Calculated properties

PBE+D3(BJ) predicts that the $\mathrm{As_{S}}$ defect (site 4 of 4) in monoclinic ordered W$_{0.5}$Mo$_{0.5}$STe (#6) (with 25% arsenic) has a unit-cell parameter a of 6.274 Å, a unit-cell parameter b of 3.261 Å, a c of 12.65 Å, a mean distance between the dopant and its 3 nearest neighbours of 2.677 Å and a change in average atomic volume of -0.237 %.
r2SCAN predicts that a neutral As vacancy (site 1 of 2) in TiP-type ZrAs (P63/mmc) (32-atom cell) has an electronic DOS in a window of about ±0.4 eV centered on the Fermi energy of 0.452 states/eV per atom.
MEAM (force field) predicts that the (10-10) surface plane of L1₁-ordered CuPt (6.3-Å-thick slab) has a surface formation energy of 1.7 J/m2.
WC predicts that the (111) surface plane of fcc Ba (7.1-Å-thick slab) has an electronic DOS in a window of about ±0.2 eV centered on the Fermi energy of 1.996 states/eV per atom.
PBE gives monoclinic ordered Sn$_{0.5}$Ge$_{0.5}$O$_2$ (#14) a unit-cell parameter a of 5.537 Å, a unit-cell parameter b of 4.694 Å, a c of 5.553 Å, a calculated density of 6.355 g/cm^3, an average distance from each atom to its closest neighbor of 1.934 Å and a β (conventional cell) of 112.4 degrees.
PBE predicts that a (001) surface slab of FeSr$_2$O$_4$ (thickness: approx. 12 Å, indexing: ordered cell) (remark: doubtful) has an electronic DOS in a window of about ±0.2 eV centered on the Fermi energy of 0.233 states/eV per atom and a spin polarization near the Fermi level of -38.43 %.
vdW-DF-C09 predicts that the neutral $\mathrm{v_{Nb}}$ defect in hexagonal WNbS$_4$ (#187) (24-atom simulation cell) has an electronic DOS in a window of about ±0.4 eV centered on the Fermi energy of 0.266 states/eV per atom.
PBEsol gives the (110) surface plane of 3C-SiC (H-passivated thin film, t = 9.2 Å) an E$_{vac}$ − E$_{CBM}$ of 3.2 eV.
SCAN predicts that rhombohedral InScO$_3$ (#148) has a calculated E$_g$ of 3.8 eV.
PBEsol predicts that orthorhombic SnC (#58) has an average volume per atom of 16 Å3/atom.
HSE06@PBE gives the (11-20) surface plane of trigonal ordered CdS$_{0.5}$Se$_{0.5}$ (#156) (8.4-Å-thick slab) an E$_{vac}$ − E$_{CBM}$ of 4.0 eV.
PBE predicts that the (110) surface of LiH (Fm-3m) (14.2 Å film) has a surface formation energy of 0.7 J/m2.
r2SCAN gives the neutral $\mathrm{Al_{As}}$ defect in wurtzite AlAs (72-atom host supercell, Al-rich regime) a formation energy of 2.9 eV.
PET-OMat-S (machine-learned potential) gives the neutral $\mathrm{v_{Pd}}$ defect in orthorhombic Ni$_2$PdCoFe$_4$ (#38) (32-atom simulation cell, with respect to the elemental phases) a formation energy of 1.6 eV.
LDA predicts that trigonal SnO$_2$ (#154) has an average volume per atom of 15 Å3/atom. When SnO2 (P42/mnm) is measured, the volume is 11.91 Å³/atom (diffraction).
PBE+D3(BJ) gives the neutral $\mathrm{v_{In}}$ defect (site 6 of 6) in trigonal In$_3$P$_2$As (#156) (36-atom simulation cell) a calculated HOMO-LUMO gap of 0.000 eV.